First-principles data

We ran DFT-PBEsol on LiFeS2 (space group P-3m1, No. 164) and found that its electronic density of states near the Fermi level (within about 0.2 eV) is 0.884 states/eV per atom, its avg. Fermi velocity v_F is 1.164 10⁵ m/s, its spin polarisation near the Fermi level is -98.86 % and its largest local magnetic moment (spin contribution) is 0.927 μB.
When ZrSi3O8 (space group Immm, No. 71) is calculated with MACE-MPA-0 (machine-learned potential), the formation enthalpy is -2.79 eV atom⁻¹.
When IrCuAl (space group C2/m, No. 12) (at a pressure of 2 GPa) is calculated with DFT (r2SCAN), the cell volume per atom is 13.1 Å³ per atom.
When ZnFe2S4 (space group Fd-3m, No. 227) is calculated with DFT-PBEsol, the calculated band gap is 0.00 eV.
When wurtzite AlN (space group P63mc) (+2.4% uniaxial strain along [11-20], other dimensions held) is calculated with DFT-PBE, the E(ε) − E(0) is 6.833 meV/atom and the uniaxial stress (+ tensile, − compressive) is 8.340 GPa.
We ran DFT-PBE on α-MoSi2 ((110)-plane biaxial strain: +2%, cell clamped out of plane) and found that its electronic density of states near the Fermi level (within about 0.2 eV) is 0.097 states/eV per atom, its E(ε) − E(0) is 17.22 meV/atom and its mean in-plane normal stress in the tension-positive convention is 9.791 GPa.
When Pb3PSb (space group P2) (Pmm2 order) is calculated with DFT-PBEsol, the electronic density of states near the Fermi level (within about 0.4 eV) is 0.366 states/eV per atom.
We ran GLLB-SC on AsB3O6 (space group C2, No. 5) (under uniaxial strain of +1% in the [001] direction) (remark: doubtful) and found that its hole eff. mass (directional harmonic avg.) is 4.402 mₑ.
When Mg3Cd3SeTe5 (space group P3m1, No. 156) is calculated with PET-MAD-S 1.6 (machine-learned potential), the cell volume per atom is 33.4 Å³ per atom.
We ran DFT-PBEsol on Ni2Ge (space group P63/mmc) (+2% uniaxial strain along [0001]) and found that its cell volume per atom is 11.6 Å³ per atom.
We ran SevenNet-0 (machine-learned potential) on InGa3O6 (space group Cm) (+3% biaxial strain in the (001) plane) and found that its E(ε) − E(0) is 17.05 meV/atom and its mean in-plane normal stress in the tension-positive convention is 7.454 GPa.
When NaCrSe2 (space group R-3m, No. 166) (+2% biaxial strain parallel to (0001)) is calculated with MACE-MPA-0 (machine-learned potential), the cell volume per atom is 21.8 Å³ per atom. Experiment gives unstrained NaCrSe2 (R-3m) a volume of 20.50 Å³/atom (300 K, diffraction).
We ran PET-OMAD-S (machine-learned potential) on WTiO4 (space group Cmmm, No. 65) (under uniaxial strain of +1.5% in the [001] direction) and found that its E(ε) − E(0) is 2.103 meV/atom and its uniaxial stress (+ tensile, − compressive) is 4.126 GPa.
We ran DFT (r2SCAN) on layered perovskite LiLaNb2O7 (space group I-4m2, No. 119) and found that its formation enthalpy is -3.07 eV atom⁻¹.
When Ge2ZrSnO6 (space group R3m, No. 160) (+2% biaxial strain parallel to (10-10)) is calculated with MACE-MPA-0 (machine-learned potential), the E(ε) − E(0) is 4.880 meV/atom and the mean in-plane normal stress in the tension-positive convention is 2.596 GPa.
We ran DFT-PBE on Pb2NbTiO6 (space group P4/mmm, No. 123) and found that its volumetric mass density is 8.262 g/cm^3, its ⟨d_NN⟩ is 2.156 angstrom, its unit-cell edge length a is 4.031 angstrom, its unit-cell edge length c is 8.056 angstrom and its average distance from the Nb site to its 6 nearest neighbors is 2.020 angstrom.